{"compound": "Ni2ZnPb", "space_group": "Fm-3m", "system": "on the lattice of Ni2ZnGe", "method": "r²SCAN", "near-Fermi-level density of states (DOS, window half-width ≈ 0.2 eV) [states/eV per atom]": 0.352, "average electron speed at the Fermi level [10⁵ m/s]": 8.709, "highest spin magnetic moment among all atomic sites [μB]": 0.000}
{"compound": "PtBi2 (platinum dibismuthide)", "space_group": "P31m", "system": "-4.5% biaxial strain in the (0001) plane, other dimensions held", "method": "r²SCAN", "computed band gap [eV]": 0.00, "experiment": "unstrained PtBi2 (trigonal layered, P31m): band gap = 0 eV (metallic, no gap)"}
{"compound": "BaSrZrSnO6", "space_group": "F-43m", "method": "PBEsol", "V/N [A^3/atom]": 14.0}
{"compound": "ordered SrMo0.5W0.5O4", "space_group": "I-4", "method": "PET-MAD-S 1.6 (machine-learned potential)", "bulk modulus B [GPa]": 75}
{"compound": "ordered Ga0.5Al0.5Sb", "space_group": "P3m1", "system": "-4.5% biaxial strain in the (11-20) plane", "method": "LDA", "strain energy [meV per atom]": 42.25, "mean in-plane stress σ∥ (positive = tensile) [GPa]": -5.163}
{"compound": "V3CrO8", "space_group": "Cmmm", "system": "+1.5% biaxial strain in the (001) plane", "method": "HSE06", "computed band gap [eV]": 0.00}
{"compound": "PbSnTe2", "space_group": "R-3m", "method": "PBEsol0", "computed band gap [eV]": 1.22}
{"compound": "ordered Mg0.5Zn0.5O", "space_group": "P3m1", "system": "+3% biaxial strain in the (0001) plane, other dimensions held", "method": "rSCAN", "strain energy [meV per atom]": 19.93, "mean in-plane stress σ∥ (positive = tensile) [GPa]": 8.762}
{"compound": "InI (indium monoiodide)", "space_group": "Cmcm", "system": "+0.8% uniaxial strain along [010]", "method": "PET-OMat-S+D3(BJ) (machine-learned potential)", "strain energy [meV per atom]": 0.216, "σ (uniaxial, tension positive) [GPa]": 0.234}
{"compound": "Ga3NPAs", "space_group": "P3m1", "method": "PBEsol", "V/N [A^3/atom]": 17.9}
{"compound": "Mg2ZnO3", "space_group": "I4/mmm", "system": "-0.8% biaxial strain in the (001) plane", "method": "PBEsol", "relative change in the (001) interplanar spacing [%]": 0.647}
{"compound": "Sr2HfSnO6", "space_group": "P4/m", "system": "+2% biaxial strain in the (001) plane, other dimensions held", "method": "HSE06@PBE", "computed band gap [eV]": 4.90}
{"compound": "Ta2W3CN4", "space_group": "P3m1", "method": "PET-OMat-S (machine-learned potential)", "elastic constant C44 [GPa]": 153.1, "Poisson's ratio from the Hill-averaged bulk and shear moduli": 0.273, "vL (polycrystal) [km s⁻¹]": 6.244, "shear sound speed (polycrystalline) [km s⁻¹]": 3.488, "ΘD (elastic) [K]": 524.9}
{"compound": "Fe2Ni", "space_group": "P-3m1", "system": "-2.4% biaxial strain in the (0001) plane", "method": "PBE", "remark": "doubtful", "strain energy [meV per atom]": 18.48}
{"compound": "ordered NiGe0.25Si0.75", "space_group": "R3", "system": "-3% biaxial strain in the (0001) plane", "method": "PBEsol", "strain energy [meV per atom]": 18.39, "mean in-plane stress σ∥ (positive = tensile) [GPa]": -8.580}
{"compound": "Bi2InSbTe6", "system": "2D sheet", "method": "GLLB-SC", "computed minimum direct energy gap [eV]": 1.321}